First-principles data

PtFeCo3Ni3 (P4mm, tetragonal), under biaxial strain of -0.5% in the (001) plane; EAM (force field); atomic volume: 11 A^3/atom
MnFeGe (P63/mmc, hexagonal), under biaxial strain of -1% in the (0001) plane; DFT-LDA; atomic volume: 11 A^3/atom
CdZn4S5 (I-4m2); DFT (PBE); atomic volume: 21 A^3/atom
La2ScAlO6 (P4/mmm, tetragonal); MACE-MPA-0 (machine-learned potential); atomic volume: 12 A^3/atom
KAs2 (Fd-3m, cubic); optB88-vdW; atomic volume: 25 A^3/atom
Sr2SeSO2 (Cc, monoclinic), under biaxial strain of +3% in the (001) plane; PBE+D4; atomic volume: 22 A^3/atom
Mg2SnGeO6 (R3), at 4 GPa; revPBE+D3(BJ); atomic volume: 10 A^3/atom
hollandite-type KIr4O8 (I4/m, tetragonal), under biaxial strain of -1% in the (001) plane; DFT (PBE); atomic volume: 12 A^3/atom [experimental value: unstrained KIr4O8 (I4/m): volume 12.23 Å³/atom (110 K, diffraction)]
SrCaGaTaO6 (I-4, tetragonal), under biaxial strain of +1.2% in the (001) plane; DFT (PBEsol); atomic volume: 12 A^3/atom
ordered Ge0.9Si0.1 (R3m, rhombohedral), under biaxial strain of -1.2% in the (0001) plane; Tersoff (force field); atomic volume: 22 A^3/atom
Ni3Ag3Sn2 (Pmm2, orthorhombic), under biaxial strain of +0.5% in the (010) plane; DFT (PBEsol); atomic volume: 15 A^3/atom
GeY2O4 (I4/mmm, tetragonal); r2SCAN meta-GGA; atomic volume: 13 A^3/atom
Co4InP (P-6m2, hexagonal); SevenNet-0 (machine-learned potential); atomic volume: 12 A^3/atom
CuPt-ordered In0.5Ga0.5Sb (R3m, rhombohedral); PBE+D3; atomic volume: 33 A^3/atom
LaNaO2 (R-3m); PET-OMAD-S (machine-learned potential); atomic volume: 20 A^3/atom
Co3Al2GeO8 (Imm2), -0.75% uniaxial strain along [100]; DFT (PBEsol); atomic volume: 10 A^3/atom
rock-salt SnSe (Fm-3m); DFT (PBEsol); atomic volume: 26 A^3/atom [experimental value: volume 27.27 Å³/atom (diffraction)]
ordered Si0.5Ge0.5O2 (Cmmm, orthorhombic); DFT (PBEsol); atomic volume: 9 A^3/atom
Cd3ZnS2Se2 (P3m1, trigonal); MACE-MPA-0 (machine-learned potential); atomic volume: 27 A^3/atom
NbWMo2Se8 (P3m1, trigonal), pressurized to 8 GPa; GFN1-xTB (tight binding); atomic volume: 17 A^3/atom
Sb2AlP2As (Cm, monoclinic); DFT-LDA; atomic volume: 26 A^3/atom
InGaZnO4 (R3m), +1.5% biaxial strain in the (0001) plane; DFT (PBE); atomic volume: 12 A^3/atom
CO2 (C2); DFT (PBEsol); atomic volume: 9 A^3/atom [experimental value: CO2 (Pa-3): volume 14.82 Å³/atom (150 K, diffraction)]
AgAuS (Fddd, orthorhombic), under biaxial strain of +1.2% in the (001) plane; PET-OMat-S (machine-learned potential); atomic volume: 22 A^3/atom